PBEsol predicts that a 2D form of NbSeTe has an average nearest-neighbor distance of 2.653 Å, a vertical distance between the top and bottom atoms of 3.849 Å, a cell length a of 3.476 Å, a lattice constant b of 6.042 Å and a mean Nb-site bond distance (CN = 6) of 2.686 Å.
r²SCAN predicts that C₄Ta₃W (space group Pmmm) has a formation energy from the elements of -0.48 eV per atom.
r²SCAN gives FeCoNi2 (space group R-3m) a magnetization M of 1.48 μB per atom.
r²SCAN predicts that CaZn2Ge2 (space group P4/nmm) has an electronic DOS in a window of about ±0.2 eV centered on the Fermi energy of 0.176 states/eV per atom.
PET-MAD-S 1.6+D3(BJ) (machine-learned potential) gives CFKO₃Sr (space group P6̄m2) (uniaxial [0001] strain of +0.75%) a strain energy of 0.298 meV per atom and an applied uniaxial stress (σ > 0 for tension) of 0.797 GPa.
PET-OMat-S (machine-learned potential) predicts that Co₇W (space group Pmm2) (ε_biax = +1.5% in the (100) plane, all other strains zero) has a strain energy of 6.840 meV per atom and an avg. in-plane stress (+ = tension) of 6.283 GPa.
r²SCAN predicts that Mo₅N₆W (space group C2/m) (uniaxial [010] strain of +2%) has a calculated E_g of 0.00 eV.
PBE+D3(BJ) gives MoSe₈Ta₂W (space group P3m1) a mean atomic volume of 20.5 Å^3/atom.
LDA predicts that AsBi₃Mn₄ (space group P6̄m2) has a magnetization M of 1.76 μB per atom.
GW (G₀W₀@LDA) predicts that LiCl (space group P63mc) has a calculated E_g of 8.81 eV. Experiment gives LiCl (Fm-3m) a band gap of 9.5 eV (approximate, exciton absorption not clearly separated, optical absorption).
SCAN gives α-BW (space group I4₁/amd) (under biaxial strain of +0.8% in the (001) plane) an electronic DOS in a window of about ±0.2 eV centered on the Fermi energy of 0.281 states/eV per atom.
MACE-MPA-0 (machine-learned potential) gives CdO₄Sc₂ (space group Fd3̄m) a lowest q = 0 optical phonon frequency ν_opt (minus sign if imaginary) of 113.7 cm-1.
PBE gives Ag₂Ba₂CSe (space group P6̄m2) (at 0.5 gigapascals) (remark: doubtful) an electronic DOS in a window of about ±0.2 eV centered on the Fermi energy of 0.103 states/eV per atom.
rev-vdW-DF2 predicts that Br₂Te (space group P4₂/mnm) (at 2 gigapascals) has a mean atomic volume of 35.6 Å^3/atom.
AM05 predicts that Ag₃AsO₃ (space group R3c) (ε_biax = +2% in the (0001) plane, all other strains zero) has a directionally averaged hole effective mass (harmonic mean) of 1.167 mₑ.
PBEsol predicts that GeSi (space group R3̄m) (under biaxial strain of +0.5% in the (0001) plane) has a lowest q = 0 optical phonon frequency ν_opt (minus sign if imaginary) of 73.03 cm-1.
PET-MAD-S 1.6 (machine-learned potential) gives Ag2In2SeTe3 (space group Amm2) a B_0 of 38 GPa.
PBEsol predicts that BC8 Ge has a cell length a of 6.950 Å, a crystallographic density D_x of 5.749 g/cm3, an average nearest-neighbor distance of 2.460 Å, a smallest first-neighbour distance of germanium of 2.460 Å and a maximum first-shell Ge–neighbour separation r_max of 2.498 Å. As measured, it has a = 6.932 Å and a density of 5846 kg/m³ (δ, cubic, metastable, decompressed from high pressure).
PBE gives Fe₆Ge₅NdSn (space group Cmcm) a cell length a of 8.385 Å, a lattice constant b of 17.99 Å and a cell parameter along the c axis of 5.193 Å.
PBEsol gives AuAg7InGa (space group Pm) (on the lattice of AuAg7InSn) an average nearest-neighbor distance of 2.866 Å and a mean Ga-site bond distance (CN = 12) of 2.958 Å.
PBE predicts that Co₃Ru (space group Cmmm) has a crystallographic density D_x of 9.854 g/cm3, an average nearest-neighbor distance of 2.541 Å, a cell length a of 5.095 Å, a lattice constant b of 7.235 Å, a cell parameter along the c axis of 2.541 Å and a mean Ru-site bond distance (CN = 12) of 2.549 Å.
MACE-MPA-0 (machine-learned potential) gives AlPO4 (space group I-4) (-2.25% biaxial strain in the (001) plane) a lowest q = 0 optical phonon frequency ν_opt (minus sign if imaginary) of 121.7 cm-1.
PW91 predicts that D022 Ni₃V has a mean atomic volume of 11.2 Å^3/atom. In the lab, it shows a volume of 11.31 Å³/atom (diffraction).
PBE predicts that Ga8P7As (space group R3) has a formation energy from the elements of -0.24 eV per atom.
PBEsol gives a 2D form of Mo₂SSe₃ (remark: without LO-TO splitting) a highest phonon wavenumber at q = 0 (without LO–TO splitting) of 414 cm-1.
PET-MAD-S 1.6 (machine-learned potential) predicts that a 2D form of Te₂Ti has a lowest q = 0 optical phonon frequency ν_opt (minus sign if imaginary) of 92.26 cm-1.
PBE gives GeMgN₂ (space group R3m) a VRH shear modulus G of 68.99 GPa, a Hill-averaged Young's modulus of 175.7 GPa, a C11 of 244.3 GPa, a C12 of 86.22 GPa, a C13 of 52.75 GPa and a C33 of 288.6 GPa.
WC predicts that AgCu2Sn (space group P4/mmm) has an electronic DOS in a window of about ±0.2 eV centered on the Fermi energy of 0.307 states/eV per atom and a Fermi velocity averaged over the Fermi surface of 10.78 10⁵ m/s.
SCAN predicts that La₃O₁₂Sc₄Y (space group Im3̄m) has a directionally averaged hole effective mass (harmonic mean) of 0.729 mₑ.
PBE predicts that Ge₂Pd₆Si (space group P3) (under biaxial strain of +2.4% in the (0001) plane) has a lattice strain Δd/d_0 of the (0001) planes of -4.418 %.
PBEsol predicts that DyNbS₄ (space group I4̄m2) (at 3 gigapascals) has a spin polarization near E_F of -92.55 % and a maximum site-projected spin moment of 4.794 Bohr magnetons.
PBEsol predicts that L12 Al₃Sc (space group Pm3̄m) has an electronic DOS in a window of about ±0.2 eV centered on the Fermi energy of 0.314 states/eV per atom and a Fermi velocity averaged over the Fermi surface of 7.425 10⁵ m/s.